Calculated properties

compound & symmetry & system & method & remark & result & expt. \\
\hline
InSbSe$_{2}$Te & R3m & +2% isotropic strain within the (0001) plane & MACE-MPA-0+D3(BJ) (machine-learned potential) & - & lowest zone-centre optic mode frequency (negative when imaginary) 40.89 cm-1 & - \\
MoS2 & - & sheet, +3% uniaxial strain along a shortest lattice vector, other dimensions held & REBO (force field) & - & lowest zone-centre optic mode frequency (negative when imaginary) 280.3 cm-1 & - \\
WTiO$_{4}$ & Cmmm & - & PET-OMAD-S (machine-learned potential) & - & lowest zone-centre optic mode frequency (negative when imaginary) -32.80 cm-1 & - \\
ZrNb$_{2}$Mo$_{3}$N$_{6}$ & P3m1 & - & PET-OMAD-S (machine-learned potential) & - & lowest zone-centre optic mode frequency (negative when imaginary) 85.46 cm-1 & - \\
Sr2ZrRuO6 & C2/m & - & MACE-MPA-0 (machine-learned potential) & - & lowest zone-centre optic mode frequency (negative when imaginary) 60.38 cm-1 & - \\
antifluorite Mg2Sn & Fm-3m & on the lattice of Mg2Pb & DFT-PBEsol & - & lowest zone-centre optic mode frequency (negative when imaginary) 178.3 cm-1 & - \\
CaCdZnS$_{3}$ & P3m1 & - & DFT-PBE & - & lowest zone-centre optic mode frequency (negative when imaginary) 31.40 cm-1; ⟨ε$_{∞}$⟩ 5.240; orientationally averaged refractive index in the long-wavelength limit 2.289 & - \\
ordered In$_{0.5}$Al$_{0.5}$P & P$\bar{4}$m2 & - & MACE-MPA-0 (machine-learned potential) & - & lowest zone-centre optic mode frequency (negative when imaginary) 110.1 cm-1 & - \\
wurtzite aluminium nitride & P6$_{3}$mc & +1.5% isotropic strain within the (0001) plane & DFT-r2SCAN & - & lowest zone-centre optic mode frequency (negative when imaginary) 254.8 cm-1; ⟨ε$_{∞}$⟩ 4.236; orientationally averaged refractive index in the long-wavelength limit 2.058; birefringence (n$_{e}$ − n$_{o}$) 0.039 & unstrained AlN (P63mc): electronic permittivity = 4.6, refractive index = 2.15 (infrared) \\
PbSiGe & Cm & - & SevenNet-0 (machine-learned potential) & doubtful: it relaxed to a cell whose proportions differ from the given one's by over 8% & lowest zone-centre optic mode frequency (negative when imaginary) 31.53 cm-1 & - \\
KP$_{2}$ & Fd$\bar{3}$m & - & SevenNet-0 (machine-learned potential) & - & lowest zone-centre optic mode frequency (negative when imaginary) -474.6 cm-1 & - \\
LiIn & Fd-3m & - & optB86b-vdW & - & lowest zone-centre optic mode frequency (negative when imaginary) 127.6 cm-1 & - \\
Hf$_{3}$SiO$_{8}$ & C2/m & - & DFT-PBE & - & lowest zone-centre optic mode frequency (negative when imaginary) 59.52 cm-1; ⟨ε$_{∞}$⟩ 4.546; orientationally averaged refractive index in the long-wavelength limit 2.132 & - \\
Si3Ge5 & Pmm2 & +1.5% biaxial strain in the (100) plane & PET-OMat-S (machine-learned potential) & - & lowest zone-centre optic mode frequency (negative when imaginary) 82.57 cm-1 & - \\
CSiO$_{4}$ & P2$_{1}$ & - & MACE-MPA-0 (machine-learned potential) & - & lowest zone-centre optic mode frequency (negative when imaginary) 31.58 cm-1 & - \\
1T-hafnium(IV) sulfide & - & - & rev-vdW-DF2 & - & lowest zone-centre optic mode frequency (negative when imaginary) 153.7 cm-1 & - \\
cristobalite-type boron orthophosphate & - & - & DFT-r2SCAN & - & lowest zone-centre optic mode frequency (negative when imaginary) 238.3 cm-1; ⟨ε$_{∞}$⟩ 2.529; orientationally averaged refractive index in the long-wavelength limit 1.590; birefringence (n$_{e}$ − n$_{o}$) 0.007 & electronic permittivity = 2.7 (tetragonal I-4, single crystal, in the basal plane, 300 K, FTIR reflectivity), refractive index = 1.597 (high-cristobalite type, at 589 nm, mean index), size of the birefringence = 0.0056 (at 589 nm) \\
PtSb & P63/mmc & on the lattice of PtBi & DFT-PBE & - & lowest zone-centre optic mode frequency (negative when imaginary) 20.86 cm-1 & - \\
wurtzite ZnS & P63mc & -1.5% biaxial strain in the (0001) plane, other dimensions held & DFT-PBE & - & lowest zone-centre optic mode frequency (negative when imaginary) 68.53 cm-1; ⟨ε$_{∞}$⟩ 5.840 & unstrained ZnS (phase not stated): electronic permittivity = 5.13 (single crystal, square of refractive index extrapolated to long wavelength, prism refraction) \\
In$_{2}$AlPAs$_{2}$ & I$\bar{4}$m2 & - & DFT-PBE & - & lowest zone-centre optic mode frequency (negative when imaginary) 57.79 cm-1 & - \\
TiVO$_{4}$ & Pmmm & - & CHGNet 0.3.0 (machine-learned potential) & - & lowest zone-centre optic mode frequency (negative when imaginary) -135.4 cm-1 & - \\
NiV$_{2}$ & Fm$\bar{3}$m & - & DFT-PBEsol & - & lowest zone-centre optic mode frequency (negative when imaginary) 229.6 cm-1 & - \\
PbSi5C6 & P31m & - & GFN1-xTB (tight binding) & - & lowest zone-centre optic mode frequency (negative when imaginary) 140.2 cm-1 & - \\
NbTa$_{2}$ & P$\bar{3}$m1 & - & PET-OMat-S (machine-learned potential) & - & lowest zone-centre optic mode frequency (negative when imaginary) 84.70 cm-1 & - \\
SrSc2SnO6 & R32 & - & MACE-MPA-0 (machine-learned potential) & - & lowest zone-centre optic mode frequency (negative when imaginary) -175.8 cm-1 & - \\
InGa$_{2}$Bi$_{3}$ & P3m1 & - & PET-OMAD-S (machine-learned potential) & - & lowest zone-centre optic mode frequency (negative when imaginary) 21.09 cm-1 & - \\
half-Heusler yttrium platinum bismuth & - & -0.8% strain applied along the [001] axis & PW91 & - & lowest zone-centre optic mode frequency (negative when imaginary) 108.8 cm-1 & - \\
SnSi$_{5}$C$_{6}$ & P3m1 & - & DFT-PBE & - & lowest zone-centre optic mode frequency (negative when imaginary) 93.68 cm-1; ⟨ε$_{∞}$⟩ 7.582; orientationally averaged refractive index in the long-wavelength limit 2.754; birefringence (n$_{e}$ − n$_{o}$) 0.086 & - \\
LiGaSe2 & Ibam & - & MACE-MPA-0 (machine-learned potential) & - & lowest zone-centre optic mode frequency (negative when imaginary) 67.85 cm-1 & - \\
In2Ga3P5 & C2 & - & GFN1-xTB (tight binding) & - & lowest zone-centre optic mode frequency (negative when imaginary) 79.72 cm-1 & - \\
elemental phosphorus (P) & Cmce & +1.6% isotropic strain within the (010) plane & PBE+D3(BJ) & - & lowest zone-centre optic mode frequency (negative when imaginary) 98.97 cm-1 & - \\
w-boron nitride & - & -1.5% isotropic strain within the (0001) plane & DFT-PBE & - & lowest zone-centre optic mode frequency (negative when imaginary) 473.8 cm-1; ⟨ε$_{∞}$⟩ 4.607 & unstrained BN (phase not stated): electronic permittivity = 4.5 (optical dielectric constant) \\